compound; space group; case; functional; remark; result; lab value
CaSnHf2O6; #123; -; SevenNet-l3i5 (machine-learned potential); -; "shear modulus (Hill average) 80.86 GPa; Young's modulus (Hill average) 208.8 GPa; elastic constant C11 337.2 GPa; elastic constant C12 82.03 GPa; elastic constant C13 82.34 GPa; elastic constant C33 330.5 GPa"; -
TiSiC2; #156; -; PET-OMAD-S (machine-learned potential); -; bulk modulus 181 GPa; -
Mg3Ag2Se4; #215; -; DFT-PBEsol; doubtful; static dielectric constant 12.4; -
CaAg; #63; -; DFT (r2SCAN); -; "density of states within about 0.2 eV of the Fermi level 0.576 states/eV per atom; melting point 904.8 K"; melting point 938 K (Congruent melting point)
PtRu2; #139; -; DFT-PBE; -; "density of states within about 0.2 eV of the Fermi level 0.907 states/eV per atom; mean Fermi velocity 5.301 10⁵ m/s"; -
Co2Ag2In3Al3; Pm; -; SCAN; -; calculated band gap 0.00 eV; -
W5Mo2; #139; ε_biax = +1.2% in the (001) plane; EAM (force field); -; "energy relative to the unstrained cell 7.663 meV/atom; mean in-plane stress, positive in tension 6.368 GPa"; -
Li2TaNbO6; #146; +2.25% (11-20) biaxial strain, out-of-plane dimension fixed; PET-OMAD-S (machine-learned potential); -; "energy relative to the unstrained cell 9.412 meV/atom; mean in-plane stress, positive in tension 5.939 GPa"; -
delafossite CuGaO2; -; -; DFT-PBEsol; -; bulk modulus 168 GPa; bulk modulus 202 GPa (delafossite, powder)
CdSnSe2; P3m1; on the lattice of CdZnSe2; DFT-PBEsol; -; "mean distance to the nearest neighbour 2.500 Å; mean distance from the Sn site to its 4 nearest neighbours 2.648 Å"; -
Cd2Co3Ni3C2; #115; -; PET-OMat-S (machine-learned potential); -; volume 11.4 Å³ per atom; -
Mg2Al5; #139; in the unit cell of In2Al5; DFT-PBEsol; -; density of states within about 0.2 eV of the Fermi level 0.400 states/eV per atom; -
YScGaN3; P3m1; -; DFT (r2SCAN); -; volume 11.7 Å³ per atom; -
Ga2AlBAs4; #156; [1-100] axis strained by -4.5%, remaining dimensions unchanged; GFN1-xTB (tight binding); -; "energy relative to the unstrained cell 17.13 meV/atom; uniaxial stress, positive in tension -6.136 GPa"; -
Hg3SnS2Te2; #123; -; SCAN; -; density of states within about 0.2 eV of the Fermi level 0.381 states/eV per atom; -
cubic BAs; F-43m; -2.4% biaxial strain in the (001) plane; DFT-PBEsol; -; "energy relative to the unstrained cell 16.77 meV/atom; mean in-plane stress, positive in tension -8.228 GPa"; -